Formula, Symmetry, System, Functional, Remark, Result, lab value
Cd8Se3Te5, Pm, -, r²SCAN, -, lattice parameter a 7.838 Å; b lattice parameter 4.530 Å; c-axis lattice parameter 15.01 Å; crystallographic density Dx 5.615 g/cm³; average nearest-neighbor distance ⟨dNN⟩ 2.726 Å; angle between the a and c axes of the conventional cell 100.1 deg, -
Al4As3Sb, Pmm2, -, GGA-PBE, doubtful, mh* (harmonic average over directions) 0.371 m₀, -
Zr3HfO8, Amm2, under biaxial strain of -0.5% in the (010) plane, r²SCAN, -, longest O–neighbour distance in the first coordination sphere 2.610 Å; out-of-plane strain normal to (010) 0.397 %, -
Ca3NSb, Pm-3m, -, MACE-MPA-0 (machine-learned potential), without LO-TO splitting, top zone-centre optical mode 291 cm⁻¹, -
BaFCl, P4/nmm, -, PW91, -, calculated minimum vertical band gap 5.387 eV, -
Th2SbN2, I4/mmm, under biaxial strain of -2% in the (001) plane, CHGNet 0.3.0 (machine-learned potential), without LO-TO splitting, top zone-centre optical mode 442 cm⁻¹, -
Ti3SrBa2O9, Pmm2, -, GGA-PBE, doubtful: the cell's symmetry or starting geometry may have kept it from a lower structure, mh* (harmonic average over directions) 1.268 m₀, -
Al2ScInN4, Pm, -, PET-OMat-S (machine-learned potential), without LO-TO splitting, top zone-centre optical mode 692 cm⁻¹, -
HfO2, C2/m, -, GGA-PBE, doubtful, mh* (harmonic average over directions) 4.209 m₀, -
SnSe2, -, "sheet, -1.2% equibiaxial in-plane strain", DFT-LDA, -, E_vac − E_VBM 5.98 eV, -
TaNb3O8, C222, external pressure of 16 GPa, GGA-PBEsol, "doubtful: the average over energy may be far from the value at the Fermi level itself, and can even change the other way", average DOS within approximately ±0.4 eV of the Fermi level 0.185 states/eV per atom, -
Nb2TaCN2, Imm2, under biaxial strain of +3% in the (001) plane, MACE-MPA-0 (machine-learned potential), -, elastic strain energy 23.32 meV atom⁻¹; average of the two in-plane principal stresses (tension taken as positive) 10.61 GPa, -
AgCo, P-6m2, -, SevenNet-0 (machine-learned potential), -, atomic volume 14.6 A^3/atom, -
PdCoSi, F-43m, -, GGA-PBEsol, -, atomic volume 13.5 A^3/atom, -
MoBiCrSb3, Pm, under uniaxial strain of +1.2% in the [100] direction, GGA-PBEsol, -, average DOS within approximately ±0.2 eV of the Fermi level 0.847 states/eV per atom; spin polarization around the Fermi energy -25.49 %; highest spin magnetic moment among all atomic sites 2.607 μ_B; elastic strain energy 1.029 meV atom⁻¹; axial stress under uniaxial loading (tensile positive) 1.166 GPa, -
Ti2HfPb3O9, Cmmm, external pressure of 8 GPa, SCAN, -, conduction-band effective mass 0.72 m₀, -
Hg2SeTe, P-4m2, at the lattice parameters of Cd2SeTe, GGA-PBE, -, average nearest-neighbor distance ⟨dNN⟩ 2.750 Å; ⟨d⟩ from the Hg site to its 4 NNs 2.780 Å, -
Al3Ga2InSb6, Cm, -, GGA-PBEsol, -, atomic volume 29.9 A^3/atom, -
FeSi-type MnSi, -, under uniaxial strain of +1% in the [110] direction, PET-OMat-S (machine-learned potential), -, atomic volume 11.6 A^3/atom, unstrained MnSi (P213): volume 11.82 Å³/atom (diffraction)
tsumoite (BiTe), -, under biaxial strain of -0.5% in the (0001) plane, PBE+D3(BJ), -, elastic strain energy 0.402 meV atom⁻¹; average of the two in-plane principal stresses (tension taken as positive) -0.330 GPa, -
CrAgSSe, R3m, -, mBJ, -, total magnetic moment per atom 0.75 μB/atom, -
Ni6GaAl, P4/mmm, at 4.5 GPa, GGA-PBEsol, -, spin polarization around the Fermi energy -37.69 %; highest spin magnetic moment among all atomic sites 0.240 μ_B, -
Al2GaInO6, Cm, +1.5% biaxial (010) strain at constant perpendicular cell length, GGA-PBEsol, -, conduction-band effective mass 0.29 m₀, -
Au3In2Ag, C2/m, -, GGA-PBEsol, -, ΔEf -0.08 eV atom⁻¹, -
rock-salt AlP, -, -, SevenNet-l3i5 (machine-learned potential), -, atomic volume 15.9 A^3/atom, -
ScSb3Se4Te2, R3m, under biaxial strain of +1% in the (0001) plane, DFT-LDA, -, atomic volume 27.0 A^3/atom, -
TiSSe, -, "sheet, +3% equibiaxial in-plane strain", GGA-PBEsol, -, lowest optical-branch frequency at the BZ center (negative for an imaginary mode) 125.1 cm⁻¹, -
ZnCdMgS3, P3m1, -, HSE06@PBE, -, calculated bandgap 2.78 eV, -
wurtzite CdS, -, under biaxial strain of +1% in the (10-10) plane, GGA-PBEsol, -, c-axis lattice parameter 6.788 Å; crystallographic density Dx 4.793 g/cm³; average nearest-neighbor distance ⟨dNN⟩ 2.529 Å; shortest S nearest-neighbour distance 2.529 Å; longest S–neighbour distance in the first coordination sphere 2.540 Å; out-of-plane strain normal to (10-10) -1.131 %, "unstrained CdS (hexagonal, P63mc): a = 4.135, c = 6.749 Å, density 4.82 g/cm³ (298 K)"
AlN, P6_3/mmc, -, DFT-LDA, doubtful: it includes the strain energy of another functional's geometry, E − E_rocksalt 169.2 meV atom⁻¹, -
Na5Sb5P6H2, Cm, shear strain of +1.5% between the [100] and [010] directions, GGA-PBE, -, conduction-band effective mass 0.45 m₀, -
Zn2SeS, P63mc, P3m1 order with 50% unlike pairs, GGA-PBEsol, -, atomic volume 20.8 A^3/atom, -